Computed values

Within PBE+D3(BJ), alpha-Cl2Mg in R-3m is found to have a ρ of 2.369 g/cc, an average nearest-neighbor distance ⟨d_NN⟩ of 2.504 Å, a lattice constant a of 3.624 Å and a Mg-site bond length averaged over the 6 nearest neighbours of 2.504 Å. In the lab, Cl2Mg (R-3m) shows a density of 2.32 g/cm³ (rhombohedral) and a = 3.632, c = 17.795 Å.
Hf3S6Se2Zr in Pm (under biaxial strain of +1.5% in the (001) plane) was studied in PBE+D3(BJ), where its electron band mass equals 0.54 m_0.
Hf3Nb2O10 in I4/mmm (-2.4% biaxial strain in the (001) plane) was studied in PBEsol (remark: doubtful: two programs disagree under PBEsol), where its strain energy per atom equals 25.11 meV/atom.
Within PBE0@PBE, HfO6Sr2Zr in Pmm2 is found to have a calculated VBM–CBM gap of 6.12 eV.
ordered Hg0.5Mg0.5Se in P3m1 was studied in PBEsol, where its lowest q = 0 optical phonon frequency ν_opt (minus sign if imaginary) equals 31.61 1/cm.
Within GLLB-SC, Ga5P2As2Sb in Cm (-1.5% biaxial strain in the (001) plane) is found to have a calculated E_g^dir of 1.128 eV.
Within PBE+D3(BJ), O3PbSi in Cmcm is found to have a cell volume per atom of 11.2 Å3/atom. As measured, O3PbSi (P2/c) has a volume of 14.79 Å³/atom (diffraction).
Pb2ScNbO6 in Amm2 was studied in PBEsol, where its cell volume per atom equals 13.7 Å3/atom.
Within PET-OMat-S (machine-learned potential), LaMn4In8 in I4/mmm is found to have a Voigt–Reuss–Hill shear modulus of 46.08 GPa, a VRH-averaged elastic modulus E of 126.5 GPa, a stiffness matrix element C11 of 210.6 GPa, a stiffness matrix element C12 of 129.6 GPa, a stiffness matrix element C13 of 134.3 GPa and a stiffness matrix element C33 of 282.8 GPa.
CoGeNiSi in P2_1/m (under uniaxial strain of +1.5% in the [001] direction) was studied in MACE-MPA-0 (machine-learned potential), where its strain energy per atom equals 1.064 meV/atom and its σ (uniaxial, tension positive) equals 1.849 GPa.
Within EAM (force field), L12 Fe3Pt in Pm-3m is found to have a longitudinal wave speed c_L in a polycrystal of 4.051 km/s, an isotropic aggregate V_S of 1.690 km/s and a Debye temperature (elastic) of 249.0 K.
Within optB88-vdW, AuBr6Cs2In in P4/mmm is found to have a cell volume per atom of 33.9 Å3/atom.
Within PET-OMat-S (machine-learned potential), WMo5N6 in C2/m is found to have a lowest q = 0 optical phonon frequency ν_opt (minus sign if imaginary) of 127.5 1/cm.
GeO4Ti in P-42_1m was studied in CHGNet 0.3.0+D3(BJ) (machine-learned potential), where its cell volume per atom equals 10.0 Å3/atom.
Mg5In in P-62m was studied in revPBE+D3(BJ)+SOC, where its calculated VBM–CBM gap equals 0.00 eV.
Within vdW-DF-C09, MoSe4Sn in P3m1 is found to have a cell volume per atom of 22.9 Å3/atom.
Mg2SeTe3Zn2 in Fmm2 (under uniaxial strain of -1% in the [100] direction) was studied in MACE-MPA-0 (machine-learned potential), where its strain energy per atom equals 0.440 meV/atom and its σ (uniaxial, tension positive) equals -0.467 GPa.
Ru2Sn2Th in I4/mmm was studied in r2SCAN, where its cell volume per atom equals 21.6 Å3/atom.
Al2GaIn3N6 in Cm was studied in PBE+D3, where its hole effective mass (harmonic mean over directions) equals 0.339 m_0.
In3AlN4 in Pm (-2% uniaxial strain along [100]) was studied in PBE0@PBE, where its calculated VBM–CBM gap equals 2.08 eV.
Within GFN1-xTB (tight binding), rock-salt CTi (under an applied pressure of 7.5 GPa) is found to have a cell volume per atom of 9.5 Å3/atom. In the lab, CTi (Fm-3m) at ambient pressure shows a volume of 10.13 Å³/atom (diffraction).
AsB2N in P-4m2 (uniaxially strained by -1.5% along [001], zero transverse strain) was studied in GFN1-xTB (tight binding), where its calculated E_g^dir equals 2.238 eV.
Ta3NbO10 in Pmm2 (+0.5% biaxial strain in the (001) plane) was studied in PBE, where its hole effective mass (harmonic mean over directions) equals 1.915 m_0, its strain energy per atom equals 0.575 meV/atom and its average in-plane stress (tensile positive) equals 1.759 GPa.
Cl4Zr in P2/c (under biaxial strain of -2.4% in the (010) plane) was studied in PBE+D3(BJ), where its static dielectric constant ε_0 equals 6.2.